First-principles data

With BEEF-vdW, we obtain for Ti5VAg8 [Cmmm] (remark: not the ground state) a density of states within about 0.4 eV of the Fermi energy of 0.745 states/eV per atom, a degree of spin polarisation around EF of 14.59 % and a maximum local spin moment of 2.126 Bohr magnetons.

With AM05+U+SOC, we obtain for Ag2ZnO4 [Fd-3m, No. 227] (on the lattice of Cu2ZnO4) (remark: doubtful: a missing or small moment may come from starting with too little spin, or none) a density of states within about 0.4 eV of the Fermi energy of 1.000 states/eV per atom.

With r2SCAN, we obtain for Pd8InSn2 [C2/m, No. 12] (on the lattice of Au8InSn2) a density of states within about 0.4 eV of the Fermi energy of 0.446 states/eV per atom, an arithmetic mean of the Voigt and Reuss shear moduli of 15.87 GPa, a Hill-averaged Young's modulus of 42.13 GPa, a Poisson's ratio (Voigt–Reuss–Hill average) of 0.328, a polycrystalline P-wave velocity of 2.554 km s⁻¹ and a polycrystalline shear wave velocity of 1.294 km s⁻¹.

With SOGGA, we obtain for Pb4Ge7C5 [Pm, No. 6] (on the lattice of Sn4Ge7C5) a density of states within about 0.4 eV of the Fermi energy of 0.271 states/eV per atom.

With r2SCAN+D3(BJ), we obtain for Ti4S5Se2Te [P3m1] a density of states within about 0.4 eV of the Fermi energy of 0.486 states/eV per atom.

Calculations on AgAuCu3In [P-3m1, No. 164] (P-3m1 order with 0% unlike pairs) with HISS yield a density of states within about 0.4 eV of the Fermi energy of 0.231 states/eV per atom.

Calculations on PuGe3 [Pm-3m, No. 221] with LDA (VWN) (remark: not the ground state) yield a density of states within about 0.4 eV of the Fermi energy of 1.399 states/eV per atom and a maximum local spin moment of 4.636 Bohr magnetons.

With r2SCAN-L, we obtain for PuGe [Pnma] a density of states within about 0.4 eV of the Fermi energy of 1.740 states/eV per atom, a degree of spin polarisation around EF of 78.43 % and a maximum local spin moment of 5.399 Bohr magnetons.

Calculations on Nb4Co3Ni3Cu2 [Pm, No. 6] (+0.8% biaxial strain in the (001) plane) with HSE06 (remark: doubtful: this method may have relaxed the cell to another structure than the given one) yield a density of states within about 0.4 eV of the Fermi energy of 0.785 states/eV per atom.

Calculations on Nb2SnVS8 [Pmm2] with r2SCAN+D3(BJ)-ATM yield a density of states within about 0.4 eV of the Fermi energy of 0.313 states/eV per atom and a maximum local spin moment of 1.364 Bohr magnetons.

Calculations on Sr3Cu2Fe2O5Se2 [I4/mmm, No. 139] with PBEsol yield a density of states within about 0.4 eV of the Fermi energy of 0.329 states/eV per atom, a degree of spin polarisation around EF of -22.30 % and a maximum local spin moment of 2.956 Bohr magnetons. In experiments on Sr3Cu2Fe2O5Se2 (I4/mmm), the ordered moment is 3.6 μB (for Fe, 2 K, neutron powder diffraction).

Calculations on Zr2Ti2W3N7 [R3m, No. 160] (on the lattice of Zr2Ti2Cr3N7) with r2SCAN yield a density of states within about 0.4 eV of the Fermi energy of 0.418 states/eV per atom.

With HSE06, we obtain for LuScNb2Si2 [P21/m] a density of states within about 0.4 eV of the Fermi energy of 0.591 states/eV per atom.

With r2SCAN, we obtain for AgAuCu4 [C2/m, No. 12] (-0.5% uniaxial strain along [010]) a density of states within about 0.4 eV of the Fermi energy of 0.268 states/eV per atom, an E(ε) − E(0) of 0.075 meV per atom and a uniaxial stress σ (positive in tension) of -0.287 GPa.

Calculations on CoPt2Ni9 [P-3m1, No. 164] with PBEsol yield a density of states within about 0.4 eV of the Fermi energy of 1.436 states/eV per atom, a degree of spin polarisation around EF of -58.38 % and a maximum local spin moment of 1.881 Bohr magnetons.

Calculations on W3MoGe2Si6 [Pm, No. 6] (+1% uniaxial strain along [010]) with LDA yield a density of states within about 0.4 eV of the Fermi energy of 0.162 states/eV per atom.

With HSE06, we obtain for CoCu3 [Cmcm] (spins 90° spiral) a density of states within about 0.4 eV of the Fermi energy of 0.296 states/eV per atom and a maximum local spin moment of 1.914 Bohr magnetons.

Calculations on Ga2AlN2As [P63mc, No. 186] with rev-vdW-DF2 yield a density of states within about 0.4 eV of the Fermi energy of 0.181 states/eV per atom.

Calculations on ScCu2O4 [I41/a, No. 88] (on the lattice of GdCu2O4) with PBEsol+SOC yield a density of states within about 0.4 eV of the Fermi energy of 0.432 states/eV per atom, a maximum local spin moment of 0.200 Bohr magnetons and a largest magnitude of the atomic orbital moment μL of 0.008 Bohr magnetons.

Calculations on TiRuAl [Amm2] (-3% uniaxial strain along [001]) with r2SCAN yield a density of states within about 0.4 eV of the Fermi energy of 0.959 states/eV per atom, an E(ε) − E(0) of 8.974 meV per atom and a uniaxial stress σ (positive in tension) of -6.117 GPa.

With PBEsol, we obtain for La3Rh2ZnGa2 [Ima2, No. 46] a density of states within about 0.4 eV of the Fermi energy of 0.765 states/eV per atom and an energy difference ΔE with respect to the Amm2 ordered configuration of -0.269 meV per atom.

With PBEsol, we obtain for SrPd4O8 [R-3m] (+3% biaxial strain in the (0001) plane) (remark: doubtful: the average over energy may be far from the value at the Fermi level itself, and can even change the other way) a density of states within about 0.4 eV of the Fermi energy of 0.745 states/eV per atom.

With TASK, we obtain for Ta8Co3NiAl12 [R-3m] (at 5 GPa) a density of states within about 0.4 eV of the Fermi energy of 0.650 states/eV per atom.

Calculations on Ni3PdPt4Ga4 [Cm, No. 8] (on the lattice of Ni3PdPt4Sn4) with PBEsol yield a density of states within about 0.4 eV of the Fermi energy of 0.744 states/eV per atom.

With PBEsol, we obtain for Ag2Ni2TeO6 [C2/m] a density of states within about 0.4 eV of the Fermi energy of 0.298 states/eV per atom, a degree of spin polarisation around EF of 37.84 % and a maximum local spin moment of 1.502 Bohr magnetons.

With LAK, we obtain for PbO2 [Pnma] a density of states within about 0.4 eV of the Fermi energy of 0.536 states/eV per atom.

Calculations on NbSnS4 [Pmmn] with r2SCAN+D3(BJ) yield a density of states within about 0.4 eV of the Fermi energy of 0.359 states/eV per atom.

With HSE06+D3(BJ), we obtain for TaNb5C3Se6 [Cm, No. 8] a density of states within about 0.4 eV of the Fermi energy of 0.186 states/eV per atom.

With r2SCAN, we obtain for Ta2Nb4As3Bi3 [Cm, No. 8] (-1.5% biaxial strain in the (100) plane) a density of states within about 0.4 eV of the Fermi energy of 0.406 states/eV per atom, an E(ε) − E(0) of 7.253 meV per atom and a ⟨σ∥⟩ (tension positive) of -3.728 GPa.

Calculations on Fe3B [Pnma] with r2SCAN yield a density of states within about 0.4 eV of the Fermi energy of 0.551 states/eV per atom, a degree of spin polarisation around EF of -45.47 % and a maximum local spin moment of 2.572 Bohr magnetons.

Calculations on Ta4V6GeSi [P-3m1, No. 164] (-1% biaxial strain in the (0001) plane) with SCAN yield a density of states within about 0.4 eV of the Fermi energy of 0.975 states/eV per atom.

Calculations on PdCo2RhO6 [R3, No. 146] (R3 order with 75% unlike pairs) with PBEsol yield a density of states within about 0.4 eV of the Fermi energy of 0.474 states/eV per atom, a degree of spin polarisation around EF of 15.73 %, a maximum local spin moment of 0.378 Bohr magnetons and an energy relative to the R3 ordering with 100% unlike pairs of 0.175 meV per atom.